Si2GeO6 (C222), -2% biaxial strain in the (001) plane by GGA-PBE -> me* 0.54 mₑ
SnCO4 (C2/m) by GGA-PBEsol -> length of lattice vector a 9.864 Å, b-axis lattice constant 5.305 Å, lattice constant c 6.804 Å, calculated density 4.075 g cm⁻³, mean nearest-neighbor separation 1.516 Å, conventional unit-cell parameter β 116.9 deg
rhombohedral ordered Cd0.5Zn0.5Se (R3m) by PET-OMat-S (machine-learned potential) -> atomic volume 26.7 Å³/atom
orthorhombic PtSi (Pnma), ε_biax = +3% in the (001) plane, all other strains zero by AM05 -> density of electronic states g(E) within roughly 0.2 eV on either side of the Fermi level 0.255 states/eV per atom
zincblende GaN (F-43m) by HSE06+D3(BJ) -> calculated VBM–CBM gap 2.80 eV [measured: band gap 3.3 eV (zincblende, 0 K)]
trigonal SnCdAu3 (P3m1), +1.2% [11-20]/[0001] shear strain by SevenNet-0 (machine-learned potential) -> E_strain 0.011 meV per atom, τ_shear 0.024 GPa
TeSe3 (Fmmm) by GGA-PBEsol (remark: doubtful: it relaxed to a cell whose proportions differ from the given one's by over 8%) -> calculated VBM–CBM gap 0.00 eV
rock-salt TiN (Fm-3m), at 10 GPa by GGA-PBEsol -> density of electronic states g(E) within roughly 0.2 eV on either side of the Fermi level 0.402 states/eV per atom, average electron speed at the Fermi level 7.332 10⁵ m/s
HfTiN2 (C2/m) by GGA-PBE -> ΔHf -1.73 eV per atom
cubic Li2O (Pn-3m) by PBE+D3(BJ) -> atomic volume 12.0 Å³/atom [measured: Li2O (Fm-3m): volume 8.22 Å³/atom (diffraction)]
cubic SrF2 (Fm-3m) by HSE06@PBE -> calculated minimum vertical band gap 9.184 eV
monoclinic CdSbTe3 (C2/m) by PBE+D3(BJ) -> calculated VBM–CBM gap 0.00 eV